Calculated properties

FeTa [Pm-3m, #221], spins parallel; LDA; net spin moment 0.42 Bohr magnetons per atom
ordered Pb2NBr0.5I0.5 [R-3m, #166]; MACE-MPA-0 (machine-learned potential); shear modulus (VRH average) 14.41 GPa; polycrystalline Young's modulus (Hill) 39.37 GPa; elastic stiffness c11 66.33 GPa; elastic stiffness c12 32.72 GPa; elastic stiffness c13 41.65 GPa; elastic stiffness c33 83.89 GPa
ordered Hg0.25Zn0.75Se0.25Te0.75 [Amm2, #38]; B1WC; computed bandgap energy 0.84 eV
AgNiF4 [Cmmm, #65]; SCAN+rVV10 (remark: doubtful: the cells may be in different spin or electronic states, so their differences needn't come from the stated change); mean atomic volume 12.5 A^3/atom
Ga2Se3 (gallium(III) selenide) [Pnma, #62], on the lattice of Sb2Se3; r2SCAN+rVV10 (remark: doubtful); refractive index n (λ = 193 nm) 1.753; k (193 nm) 1.849; vs experiment: unstrained Ga2Se3 (F-43m): refractive index = 2.7 (Wemple-DiDomenico fit to the index from reflectance below the gap)
Zr2TiS2Se4 [P3m1], +1% biaxial strain in the (0001) plane; HSE06+D3(BJ); computed E_g (direct) 0.894 eV
YLaSi2O7 [C2/m, #12], C2 order with 67% unlike pairs; r2SCAN (remark: doubtful); hole effective mass (harmonic mean over directions) 2.529 m_0
PbHgCu2S3Se [P1, #1], P1 order with 50% unlike pairs; HSE06; density of states within about 0.4 eV of the Fermi energy 0.168 states/eV per atom